Simulation summary

| compound | symmetry | system | measured | functional | remark | computed band gap [eV] |
|---|---|---|---|---|---|---|
| LaScAl2O6 | P4/mmm | at 15 GPa | - | revPBE | - | 2.10 |
| SnCO4 | Cc | +2% biaxial strain in the (001) plane, other dimensions held | - | HSE06@PBE | - | 4.06 |
| TiGeO₄ | Pmmm, #47 | -2% uniaxial deformation along [100] | - | PW91 | - | 1.44 |
| SnGeP₂ | R3m, #160 | - | - | HSE06@PBE | - | 0.78 |
| zinc-blende GaSb | F-43m | -1% biaxial strain in the (001) plane | unstrained GaSb (zinc-blende, F-43m): band gap 0.68 eV (direct) | PBEsol+SOC | doubtful: the run may have ended in a false, metastable or unconverged electronic or spin state | 0.00 |
| tetragonal K₂SnCl₆ | - | -1.5% uniaxial deformation along [001] | - | PBE0@PBE | - | 4.77 |
| Cs4HfZrI12 | R-3m | -1% biaxial strain in the (10-10) plane | - | DFT-PBEsol | - | 1.68 |
| PbTe | - | 2D sheet | - | DFT-PBE | - | 0.65 |
| ScGaO₃ | P6₃/mmc, #194 | - | - | PBEsol0 | - | 5.09 |
| Te2GeO6 | P21/c | +2% uniaxial strain along [001] | - | GLLB-SC | - | 6.06 |
| LaNbO₄ | P4̄m2, #115 | - | LaNbO4 (C2/c): optical gap 4.35 eV (from a fit that allows for excitons, at an unstated temperature, by diffuse reflectance, on a powder) | r²SCAN0 | - | 3.88 |
| NbSSe | P3m1 | +0.8% biaxial strain in the (0001) plane | - | DFT-PBEsol | - | 0.00 |
| Y₂O₂Se | I4/mmm, #139 | under 6 GPa pressure | - | DFT-HSE06 | - | 3.25 |
| SiGe | Cm | - | Si0.5Ge0.5 (alloy, amorphous): optical gap 1.43 eV (film, hydrogenated a-Si,Ge:H, about 50 at.% Ge, magnetron sputtered, Tauc plot) | DFT-r2SCAN | - | 0.71 |
| TiSnSe₄ | P2/m, #10 | -2% (100) biaxial strain | - | r²SCAN+D3(BJ) | - | 0.00 |
| Ge₃Si | Pmn2₁, #31 | - | - | DFT-HSE06 | - | 0.76 |
| Hf2Si2PBr | P4mm | on the lattice of Hf2Si2PCl | - | HSE06+D3(BJ)-ATM | - | 0.00 |
| MgZnO₂ | Pmn2₁, #31 | +1.6% equibiaxial strain in (001), other strain components zero | Mg0.5Zn0.5O (alloy): band gap 4.5 eV (film) | GLLB-SC | - | 3.94 |
| HfO₂ | P4₂/nmc, #137 | +4.5% shear, axes [001] and [100] | unstrained HfO2 (phase not stated): band gap 5.5 eV | GW (G₀W₀@PBE) | - | 6.36 |
| WMo | Cmme | +2% biaxial strain in the (010) plane, other dimensions held | - | DFT (LDA) | - | 0.00 |
| Ca2ZrTiO6 | P4mm | - | - | DFT-PBEsol | - | 2.95 |
| rock-salt SrTe | Fm3̄m, #225 | +3% (001) biaxial strain | unstrained SrTe (Fm-3m): smallest direct gap 3.6 eV (optical spectroscopy) | SCAN | - | 2.22 |
| HfSiO₄ | R3̄m, #166 | -1.5% (0001) biaxial strain | unstrained HfSiO4 (amorphous): band gap 6.0 eV | HSE06@PBE | - | 6.29 |
| alpha-Ta₂C | - | under 15 GPa pressure | Ta2C (P-3m1) at ambient pressure: band gap 0 eV (a metal, no gap) | DFT-PBE | - | 0.00 |
| Ta₃NbO₈ | P2/m, #10 | - | - | PW91 | - | 0.00 |
| Li2GeMoO6 | R-3 | - | - | HSE06@PBE | - | 4.02 |
| Sn₃Si₅ | C2/c, #15 | -3.6% uniaxial deformation along [100] | - | PBE0@PBE | - | 1.31 |
| SnSSe | P3̄m1, #164 | -1.6% (0001) biaxial strain | SnSSe (alloy, P-3m1): band gap 1.59 eV (nanostructure, diffuse reflectance) | PBE0@PBE | - | 2.03 |
| rhombohedral Al₄C₃ | R3̄m, #166 | - | band gap 3.0 eV (approximate value) | DFT-HSE06 | - | 2.19 |
| Sc₈AlInN₁₀ | R3̄m, #166 | under 9 GPa pressure | - | DFT-HSE06 | - | 1.10 |
| LaInSb | I4₁md, #109 | - | - | r²SCAN+rVV10 | - | 0.00 |
| MgBi2 | Cmcm | - | - | DFT-PBE | - | 0.00 |